Calculated properties

MACE-MPA-0 (machine-learned potential) predicts that TaV3O8 in Amm2, orthorhombic has an atomic volume of 13.1 Å3/atom.
r2SCAN gives fluorite-type PtAl2 in Fm-3m, cubic an atomic volume of 17.2 Å3/atom. Measurements on it find a volume of 17.20 Å³/atom (diffraction).